{"compound": "zinc-blende gallium antimonide", "method": "PBE+D3", "cell volume per atom [Å³/atom]": 29.6}
{"compound": "Sb₂WO₆", "space_group": "Aea2", "system": "biaxial ε∥ = -1%, (010) plane", "experiment": "unstrained Sb2WO6 (P-1): volume = 14.04 Å³/atom (295 K, diffraction)", "method": "GGA-PBEsol", "cell volume per atom [Å³/atom]": 13.4}
{"compound": "TiMoC", "space_group": "P3m1", "system": "+1% uniaxial strain parallel to [0001]", "method": "GGA-PBE", "cell volume per atom [Å³/atom]": 12.7}
{"compound": "BiSbS3", "space_group": "R3m", "method": "PET-MAD-S 1.6+D3(BJ) (machine-learned potential)", "cell volume per atom [Å³/atom]": 25.0}
{"compound": "In₄GaBN₆", "space_group": "Cm", "method": "GFN1-xTB (tight binding)", "cell volume per atom [Å³/atom]": 14.1}
{"compound": "sinoite (disilicon dinitride oxide)", "system": "-1% uniaxial strain parallel to [001]", "experiment": "unstrained Si2N2O (Cmc21): volume = 11.81 Å³/atom (diffraction)", "method": "PBEsol+D3", "cell volume per atom [Å³/atom]": 11.8}
{"compound": "Pt₄S₃Se₃Te₂", "space_group": "Pm", "system": "+0.8% uniaxial strain parallel to [010]", "method": "PET-OMat-S (machine-learned potential)", "remark": "doubtful: it relaxed to a cell whose proportions differ from the given one's by over 8%", "cell volume per atom [Å³/atom]": 23.9}
{"compound": "greenockite (cadmium sulfide)", "experiment": "volume = 25.12 Å³/atom (diffraction)", "method": "GGA-PBE", "cell volume per atom [Å³/atom]": 26.0}